First-principles data

compound; space group; case; theory; remark; result; experiment
Mo2W3; Fmmm; biaxial ε∥ = -2.4%, (100) plane; DFT (PBEsol); -; "longest Mo–neighbour distance in the first coordination sphere 2.700 angstrom; perpendicular strain ε⊥ along the (100) normal 1.934 %"; -
InNiZr2Zn; Cmmm; at 10 gigapascals; DFT (PBE); -; "a-axis length 10.01 angstrom; b-axis lattice constant 10.12 angstrom; cell parameter along the c axis 3.375 angstrom; crystallographic density Dx 8.184 g/cm3; ⟨dNN⟩ 2.581 angstrom; distance from zirconium to the closest atom in its first coordination shell 2.544 angstrom"; -
Pb4Na9; Cmcm; -; r2SCAN meta-GGA; -; near-Fermi-level density of states (DOS, window half-width ≈ 0.4 eV) 0.272 states/eV per atom; -
TiHf3Te8; P2/m; -; PBE+D3(BJ); -; volume per atom 27.6 Å^3/atom; -
InBSCl4; F-43m; -; PET-MAD-S 1.6 (machine-learned potential); -; volume per atom 25.5 Å^3/atom; -
B1 rubidium bromide; -; biaxial ε∥ = +1.5%, (110) plane; DFT (PBE); -; "frequency of the lowest Γ-point optical mode (negative values denote imaginary frequencies) 66.92 cm^-1; mean electronic dielectric constant ε∞ 2.438; isotropically averaged refractive index n(λ → ∞) 1.561"; "unstrained RbBr (NaCl type, Fm-3m): electronic permittivity = 2.34; unstrained RbBr (fcc, Fm-3m): refractive index = 1.5528 (at 589 nm)"
CuIn3; P63/mmc; -; MACE-MPA-0 (machine-learned potential); -; heat of formation 0.15 eV atom⁻¹; -
ZrHfB2; P4/mmm; -; DFT (PBE); -; volume per atom 14.4 Å^3/atom; -
Re3CrPrSi2; Pnnm; -; DFT (PBE); -; "a-axis length 7.131 angstrom; b-axis lattice constant 15.69 angstrom; cell parameter along the c axis 4.162 angstrom"; -
Rb2ClBr; P4/mmm; +3% equibiaxial strain in (001), other strain components zero; DFT (PBE); -; "frequency of the lowest Γ-point optical mode (negative values denote imaginary frequencies) 27.78 cm^-1; mean electronic dielectric constant ε∞ 2.626; isotropically averaged refractive index n(λ → ∞) 1.621; signed birefringence (nε − nω) -0.009"; -
SnZn4SeTe4; P4mm; -; DFT-LDA; doubtful: it includes the strain energy of another functional's geometry; heat of formation 0.05 eV atom⁻¹; -
Cd3STe2; P-3m1; -; DFT (PBEsol); -; near-Fermi-level density of states (DOS, window half-width ≈ 0.2 eV) 0.311 states/eV per atom; -
Nb2S3Se; P3m1; -; PET-OMAD-S (machine-learned potential); doubtful: it includes the strain energy of another functional's geometry; energy per atom referenced to the P-6m2-ordered phase with 15% unlike pairs -3.508 meV per atom; -
Al2YLaO6; R32; uniaxially strained by +2% along [0001]; HSE06@PBE; -; theoretical band-gap energy 6.45 eV; -
MnCd2S2Se; P3m1; -; DFT-LDA; not the ground state; electron band mass 0.08 m0; -
ZnCa2O3; Immm; biaxial ε∥ = +3.6%, (001) plane; HSE06@PBE; -; theoretical lowest direct bandgap 3.817 eV; -
ReO3-type aluminium trifluoride; -; biaxial ε∥ = +1.5%, (111) plane; MACE-MPA-0 (machine-learned potential); -; volume per atom 12.3 Å^3/atom; unstrained AlF3 (R-3c): volume = 10.92 Å³/atom (diffraction)
SnSrO2; P2_1/m; -; DFT (PBE); -; theoretical band-gap energy 1.76 eV; -
Ru2N; R-3m; -; DFT (PBE); -; volume per atom 11.2 Å^3/atom; -
TaNbSe5; Cmcm; -; vdW-DF-cx; -; near-Fermi-level density of states (DOS, window half-width ≈ 0.4 eV) 0.506 states/eV per atom; -
TaZrSi2; R-3m; +1% biaxial strain in the (0001) plane; DFT (PBEsol); doubtful; average Fermi velocity 5.296 10⁵ m/s; -
VTiGe2Si2; F222; keeping the TiTaGe2Si2 lattice; DFT (PBE); -; theoretical band-gap energy 0.00 eV; -
WMoO6; P4mm; biaxial ε∥ = -1.6%, (001) plane; SevenNet-0 (machine-learned potential); -; volume per atom 14.3 Å^3/atom; -
halite (common salt); -; -; DFT-LDA; -; theoretical lowest direct bandgap 5.165 eV; band gap = 9.0 eV